Calculated properties

Ni2NaSe2 (P-3m1, no. 164), NSP calculation / r²SCAN / mean atomic volume: 18 A^3/atom
calcite-type AlBO3 (R-3c), gap: HSE06, wavelength: 193, thickness: 500 / r²SCAN / theoretical Kane energy at the minimum direct band gap: 0.20 eV
BaS4O13 (C2/c) / HSE / theoretical Eg^dir: 7.05 eV
W3Ti (Immm, no. 71) / r²SCAN / theoretical band-gap energy: 0.0 eV
α-Be17Ti2 / r²SCAN / rigidity modulus: 157 GPa / E: 337 GPa
Sc4SeS2 (R-3m, no. 166), (0001)-oriented surface / r²SCAN (remark: on (0001), next to Sc) / dissociation barrier of adsorbed NH3 (r2SCAN): 0.67 eV / ETS(NH3 dissociation, r²SCAN): -0.39 eV / DFT-r2SCAN energy of side-by-side NH3 dissociation products: -2.57 eV
Ga4Ni4Pr3 (Immm, no. 71), (107)-oriented surface / RPBE / nitrogen adsorption energy calculated with the RPBE functional: -0.72 eV
Ga2ScTh2 (P4/mbm, no. 127) / r²SCAN / theoretical band-gap energy: 0.0 eV
Fr3As2Cl9 (Pnma, no. 62) / r2SCAN+rVV10 / frequency of the lowest-lying optic mode at the zone centre: 22 cm^-1 / wavenumber of the highest vibrational mode at the Brillouin zone center with TO–LO splitting: 323 cm^-1
VSc6O12 (R-3, no. 148) / r²SCAN / maximum local magnetic moment: 0.11 μ_B / volume magnetization μ0M: 0.06 T / abs((N_↑ − N_↓)/(N_↑ + N_↓)) at EF: 91 % / ferromagnetic stabilization energy relative to the lowest competing magnetic order: 28 meV per magnetic atom
Cr2F5 (C2/c, no. 15) / r2SCAN+rVV10 / maximum local magnetic moment: 3.02 μ_B / volume magnetization μ0M: 0.00 T / ferromagnetic stabilization energy relative to the lowest competing magnetic order: -10 meV per magnetic atom; vs experiment: ordered moment = 3.59 μB (for Cr, 2 K, neutron powder diffraction)
La6InSi2 (Immm) / r²SCAN (remark: the magnetic order is undecided) / maximum local magnetic moment: 0.08 μ_B / volume magnetization μ0M: 0.03 T / abs((N_↑ − N_↓)/(N_↑ + N_↓)) at EF: 6 % / ferromagnetic stabilization energy relative to the lowest competing magnetic order: 2 meV per magnetic atom
InZr3C (Cmcm, no. 63), (011)-oriented surface / r²SCAN / workfunction: 3.6 eV
Mg3Al4Ir(HPO4)4(PO4)4·8H2O (P1, no. 1) / r²SCAN / density: 2.78 g/cm^3 / energy relative to the most stable decomposition products: 47 meV/atom / cohesive energy per atom: 4.83 eV atom⁻¹
VW7Se16 (P-6m2) / r2SCAN+rVV10 (remark: the magnetic order is undecided) / maximum local magnetic moment: 0.42 μ_B / volume magnetization μ0M: 0.01 T / abs((N_↑ − N_↓)/(N_↑ + N_↓)) at EF: 19 % / ferromagnetic stabilization energy relative to the lowest competing magnetic order: 0.0 meV per magnetic atom
Sc4Te4Se (C2/m) / r²SCAN / mean atomic volume: 26 A^3/atom
Ga2Ti6P (P-62m, no. 189) / r²SCAN / rigidity modulus: 83 GPa / E: 207 GPa
MgBa2Li6 (C2/m, no. 12) / r²SCAN / total magnetic moment per atom: 0.0 μB/atom
Ga12NiDy4 (Im-3m, no. 229) / r²SCAN / rigidity modulus: 60 GPa / E: 146 GPa
Ce2C3N6 (C2/m, no. 12) / r²SCAN (remark: the magnetic order is undecided) / total magnetic moment per atom: 0.2 μB/atom
chalcopyrite BeSiAs2 / a search for surface states (r2SCAN) (remark: may differ on a face or cut of like energy) / theoretical surface Eg with a semi-local functional: 0.60 eV
Mg4ZnS5 (I-4), (130) surface / r²SCAN / E_surf: 0.8 J/m²
Pb7CdTi8O24 (Pm-3m) / HSE (remark: with spin-orbit coupling) / energy relative to the most stable decomposition products: 76 meV/atom
Ba2CoSi2O7 (P-421m) / HSE / theoretical Eg^dir: 4.73 eV
GaNiV (P4mm, no. 99) / r²SCAN / maximum local magnetic moment: 1.40 μ_B / volume magnetization μ0M: 0.00 T / abs((N_↑ − N_↓)/(N_↑ + N_↓)) at EF: 0.00 % / ferromagnetic stabilization energy relative to the lowest competing magnetic order: -4 meV per magnetic atom
LaKS2 (R-3m, no. 166) / PBEsol ΔSCF, scaled to measurement / estimated energy of the first Ce³⁺ 4f–5d absorption band: 2.75 eV
RuSb (Pnma, no. 62), (101)-oriented surface / r2SCAN+rVV10 / E_surf: 1.6 J/m²
ZnMg2Se2S (Cmc2_1, no. 36) / HSE06+D3 / E_f: -1.3 eV atom⁻¹
CdSrGe (Pnma, no. 62) / r²SCAN / total magnetic moment per atom: 0.0 μB/atom
LaAuO3 (Pbcm) / r²SCAN / total magnetic moment per atom: 0.0 μB/atom
B2 FeTi, dilute limit of Sn doping / r²SCAN / E_sol(Sn_Fe): 1.25 eV / solution energy of Sn on the Fe site at saturation: 2.14 eV / volume change per Sn atom substituting for Fe: 12.7 Å^3 / binding energy between a vacancy and substitutional tin on the iron site: 0.22 eV
rock-salt SnSe (Fm-3m, no. 225) / r2SCAN with spin-orbit coupling / E_inv (r2SCAN, negative for inverted bands): -0.60 eV